First-principles data

compound  space group  system  method  remark  result  experimental value
Zr6AlSiC4  P-6m2  -  optB88-vdW  -  formation energy -0.91 eV per atom  -
TiTa3NbC5  R3m  -3% axial strain in the [0001] direction  WC  -  density of states within about 0.2 eV of the Fermi level 0.284 states/eV per atom  -
chalcopyrite copper indium telluride  -  biaxially strained by +0.75% in the (100) plane  DFT (PBEsol)  -  volume 29.8 Å³ per atom  unstrained CuInTe2 (I-42d): volume = 29.33 Å³/atom (diffraction)
Zr4S4Te3Se  -  nanosheet, at the lattice parameters of Sn4S4Te3Se  DFT (LDA)  -  mean distance to the nearest neighbour 2.623 Å; height between the outermost atoms 3.185 Å; mean distance from the Zr site to its 6 nearest neighbours 2.678 Å  -
ScGaS3  P3m1  at 1.5 GPa  GW (G0W0@PBEsol)  -  computed smallest direct gap 2.501 eV  -
ZrTi2  P6/mmm  -  DFT (r2SCAN)  -  volume 19.3 Å³ per atom  -
InGa2Sb3  P3m1  -  PET-OMat-S (machine-learned potential)  -  lowest optical phonon at the zone centre (negative if imaginary) 23.90 cm⁻¹  -
WReS3Se  P3m1  -  rev-vdW-DF2  -  net magnetic moment 0.04 μB per atom  -
Sr3Ti4Cr2O15  C2  -  PBE+U  -  largest spin moment on one atom 2.170 μB  -
TaNb2VO10  P-4  biaxially strained by -3.6% in the (001) plane  DFT (PBEsol)  -  computed band gap 2.40 eV  -
ZrTaC2  P4/mmm  strained +6.75% in shear between [001] and [110]  DFT (PBE)  without LO-TO splitting  highest zone-center phonon frequency 633 cm⁻¹  -
NaBiHf2O6  P4/mmm  -  DFT (r2SCAN)  doubtful: it includes the strain energy of another functional's geometry  formation energy -2.73 eV per atom  -
MgAl2  Fd-3m  biaxially strained by +0.75% in the (001) plane  MACE-MPA-0 (machine-learned potential)  -  lowest optical phonon at the zone centre (negative if imaginary) 108.6 cm⁻¹  -
BaSrRuTiO6  P4/nmm  -  DFT (PBE)  -  computed band gap 0.00 eV  -
Al2CS  R3m  -3% biaxial strain in the (0001) plane, other dimensions held  DFT (PBE)  -  energy relative to the unstrained cell 26.66 meV/atom; mean in-plane stress, positive in tension -9.614 GPa  -
MnSi  P63/mmc  started as wurtzite  DFT (LDA)  -  net magnetic moment 0.77 μB per atom  MnSi (B20, P213): saturation moment per atom = 0.2 μB (spontaneous moment per Mn; helimagnetic in zero field)
Ag2BiAsSnS6  P312  -  MACE-MPA-0 (machine-learned potential)  -  volume 22.5 Å³ per atom  -
spinel MgTi2O4  -  biaxially strained by +2% in the (001) plane  DFT (r2SCAN)  -  net magnetic moment 0.28 μB per atom  -
HfZrCrN3  P3m1  -  DFT (PBE)  -  density of states within about 0.2 eV of the Fermi level 0.328 states/eV per atom; spin polarisation near the Fermi level -5.62 %; largest spin moment on one atom 2.033 μB  -
Ba4Cu2P3Cl3  C2/m  -  SevenNet-l3i5 (machine-learned potential)  doubtful: it relaxed to a cell whose proportions differ from the given one's by over 8%; without LO-TO splitting  highest zone-center phonon frequency 498 cm⁻¹  -
Al4P3Sb  Cm  strained +3.6% in shear between [010] and [001]  WC  -  hole mass (harmonic mean over directions) 0.277 m_e; energy relative to the unstrained cell 4.008 meV/atom; shear stress 1.570 GPa  -
Cs2PbSnI6  P4/mmm  -  DFT (PBE)  -  volume 51.4 Å³ per atom  -
Pt7NiGe4Si4  Pm  biaxially strained by +1% in the (001) plane  AM05  -  density of states within about 0.4 eV of the Fermi level 0.284 states/eV per atom  -
SnSi3Ge4  P-43m  -1% biaxial strain in the (001) plane  DFT (PBEsol)  -  energy relative to the unstrained cell 2.008 meV/atom; mean in-plane stress, positive in tension -1.333 GPa  -